TaNb2Mo3 in Cmmm | PBEsol | computed bandgap: 0.0 eV
germanium phosphide (GeP), sheet, 2L, θ = 180°, P atop Ge | HSE06+D3 | computed bandgap: 1.4 eV
ordered Ti3Te0.5S0.5 in C2/m, 2/2 superlattice | r2SCAN+SOC | computed bandgap: 0.0 eV
CsCl-type MgY | r2SCAN | computed bandgap: 0.0 eV
Au4CuIn in Cmmm | HSE12s | computed bandgap: 0.0 eV
Y2Ir2AlGa2 in Cm | HSE06 | computed bandgap: 0.0 eV
Li3AgH4S4 in P2 | optB88-vdW | computed bandgap: 2.8 eV
silicon ditelluride (SiTe2) in Pa-3 | PBEsol | computed bandgap: 0.0 eV
Rb2MnBr2Cl2 in I4/mmm, 1/1 superlattice | r2SCAN (remark: not the ground state) | computed bandgap: 2.4 eV
ordered Hg0.5Zn0.5S in Cm | AM05 | computed bandgap: 0.7 eV
HfZrCu2SnSiP2 in Pmm2, 1 + 1 superlattice | MS1 | computed bandgap: 0.0 eV
InNbO4 in Cmcm | B3LYP | computed bandgap: 5.2 eV
AlSiSb in P3m1 | HSE12 | computed bandgap: 0.9 eV
SrCaPd2Ga in C2, 1/1 superlattice | PBEsol | computed bandgap: 0.0 eV
Nb2Fe in I4/mmm | HSE06 | computed bandgap: 0.0 eV
LaCN2Cl in P21/m | PBE0@PBE | computed bandgap: 6.2 eV
Ag2AlGaS4 in P3m1, 1/1 superlattice | r2SCAN | computed bandgap: 1.4 eV
ordered ScAs0.5Sb0.5 in R-3m | r2SCAN | computed bandgap: 0.0 eV
ScCo2Al2 in I4/mmm | revTPSS | computed bandgap: 0.0 eV
CaNiPdGeSi in Pma2, 2/2 superlattice | MS-PBEl | computed bandgap: 0.0 eV
D03 Fe3Ga | HSE06 | computed bandgap: 0.0 eV
Li2TaNbO4 in P-6m2, 1/1 superlattice | HSE06 | computed bandgap: 2.4 eV
Ge2BiAsSe2 in P21/m, 2/2 superlattice | HSE06+D3(BJ) (remark: doubtful) | computed bandgap: 0.4 eV
scandium niobate (ScNbO4) in P21212 | BLYP | computed bandgap: 2.7 eV; vs lab value: ScNbO4 (P2/c): optical gap 4.8 eV (from a fit with excitons, not a Tauc plot, at room temperature, by diffuse reflectance, on a powder)
Hf2Nb2C2SeS in P-6m2, 1 + 1 superlattice | r2SCAN+rVV10 | computed bandgap: 0.0 eV
Cs2MoBr6 in P-3m1 | AM05 | computed bandgap: 0.0 eV
ordered Hf1.5Ti1.5Al in Pmm2, 1/1 superlattice | PBEsol | computed bandgap: 0.0 eV
AgAuAl2S4 in P3m1, 1/1 superlattice | HSE06 | computed bandgap: 2.4 eV
Mg4RhAu2Ag in R-3m | PBEsol | computed bandgap: 0.0 eV
In8TeSeS2 in Pmm2, 2/2 superlattice | HSE06 | computed bandgap: 0.0 eV
MgPb2SnSe2S2 in Cm, 1/1 superlattice | HSE06 | computed bandgap: 0.8 eV
NaRhSe2 in R-3m | M06-SX | computed bandgap: 1.9 eV